Computed values

Compound  Symmetry  System  Method  Remark  Result  lab value
PdNi  R-3m  -  GGA-PBE  -  V/N 13.3 Å3/atom  -
α-MnTe  -  +0.8% isotropic strain within the (0001) plane  HSE  -  highest spin moment of any atom 4.402 Bohr magnetons  unstrained MnTe (NiAs type, P63/mmc): ordered moment 5 μB (for Mn)
Ti2PtCu  P4/mmm  -  r²SCAN+SOC  doubtful: it includes the strain energy of another functional's geometry  formation enthalpy -0.48 eV per atom  -
NbW  Cmm2  -  GGA-PBE  -  DOS within ~0.2 eV of E_F 0.653 states/eV per atom  -
w-BN  P63mc  -0.75% biaxial strain in the (0001) plane  GGA-PBEsol  -  lowest zone-centre optic mode frequency (negative when imaginary) 469.4 1/cm  -
Co3NiSi8  R-3m  +2% isotropic strain within the (10-10) plane  GGA-PBE  -  V/N 13.2 Å3/atom  -
ScGa2AlO6  R3  -  MACE-MPA-0 (machine-learned potential)  -  V/N 10.1 Å3/atom  -
MgZnGeO4  I2_12_12_1  +1.2% strain applied along the [010] axis  rigid-ion Morse (force field)  -  energy difference ΔE with respect to the unstrained lattice 0.251 meV/atom; uniaxial tensile stress (negative in compression) 0.554 GPa  -
ceria (CeO2)  Fm-3m  +1% biaxial strain in the (001) plane, other dimensions held  GGA-PBEsol  -  mean nearest-neighbour (NN) spacing 2.353 Å; d_min(O–first shell) 2.353 Å; maximum distance from O to its first-shell neighbors 2.353 Å  -
HfZr7N8  C2/m  -2.25% isotropic strain within the (001) plane  r²SCAN  -  V/N 11.7 Å3/atom  -
Ba2PbSn3O9  P4/mmm  -  HSE06@PBE  -  theoretical E_gap 2.31 eV  -
Ag2In  Pmm2  -1.2% isotropic strain within the (100) plane  GGA-PBE  -  maximum distance from In to its first-shell neighbors 3.492 Å; strain perpendicular to the (100) plane 1.350 %  -
LiInTe2  R3m  -  PET-OMat-S+D3(BJ) (machine-learned potential)  without LO-TO splitting  highest Γ-point phonon frequency 387 1/cm  -
TaPtAs2Br2  Pm  -0.5% strain applied along the [010] axis  PBE+D3(BJ)  -  DOS within ~0.2 eV of E_F 0.359 states/eV per atom  -
C  Fd-3m  -  PBEsol+D3(BJ)  -  V/N 5.6 Å3/atom  volume 5.67 Å³/atom (303 K, diffraction)
LaSc2BiO6  R32  -  GGA-PBEsol  -  formation enthalpy -3.00 eV per atom  -
1T-HfS2  P-3m1  +0.8% biaxial strain in the (0001) plane  PBE+D3(BJ)  -  energy difference ΔE with respect to the unstrained lattice 1.337 meV/atom; half-trace of the in-plane stress tensor (compression negative) 1.326 GPa  -
TiW2NbCo8  R3m  -  PBE+rVV10L  -  magnetic moment 0.26 Bohr magnetons per atom  -
Co2NiSi6  Immm  -  GGA-PBEsol  -  DOS within ~0.2 eV of E_F 0.222 states/eV per atom  -
Al3InN4  P-43m  -  GGA-PBE  -  lowest zone-centre optic mode frequency (negative when imaginary) 192.4 1/cm  -
WSeTe  -  2D sheet, biaxial strain ε_∥ = -2%  r²SCAN+D3(BJ)  -  theoretical E_gap 1.56 eV  -
CdSe  F-43m  lattice parameters set to CdS values  optB88-vdW  -  compression modulus 85 GPa  unstrained CdSe (wurtzite, P63mc): bulk modulus 53.7 GPa
MoS2  -  2D sheet, biaxial strain ε_∥ = +3%  HSE  -  IP 6.25 eV  -
MgSn4SeTe4  I4mm  -  GGA-PBE  doubtful: the gap is so narrow that the bands may be crossed or inverted  theoretical direct gap E_g,dir 0.071 eV  -